PBE predicts that the (112̄0) surface plane of Si₂CGe (R3m) (3.4-Å-thick slab) has an ionization potential of 4.80 eV.
PBE predicts that I substituting for Se (next to 3 Bi) in a sheet of Bi3SbSe3Te3 (1 in 6) has a ΔE_sub of 0.32 eV.
r2SCAN gives a 2D sheet of MoWSe₂Te₂ (Pm) (3L) (remark: doubtful) a conduction band minimum below the vacuum level of 3.89 eV.
PBE+D3(BJ) predicts that a sheet of Pt3Se5S (R3) (3 layers) (remark: doubtful) has a DOS within ~0.2 eV of E_F of 0.154 states/eV per atom.
MACE-MPA-0 (machine-learned potential) gives a neutral Si vacancy (site 1 of 5) in SnGeSi14 (P-42m) (32-atom cell, from the pure elements) an E_f of 2.31 eV.
PBEsol gives Ti₂Zr₃N₅ (C2/m) a DOS within ~0.2 eV of E_F of 0.400 states/eV per atom.
rev-vdW-DF2 predicts that rock salt PbTe has an average volume per atom of 34.6 Å³ per atom. In the lab, it shows a volume of 33.73 Å³/atom (diffraction).
SevenNet-l3i5 (machine-learned potential) predicts that the (112̄0) surface plane of AlBAs₂ (R3m) (13.0-Å-thick slab) has a surface formation energy of 0.36 J m-2.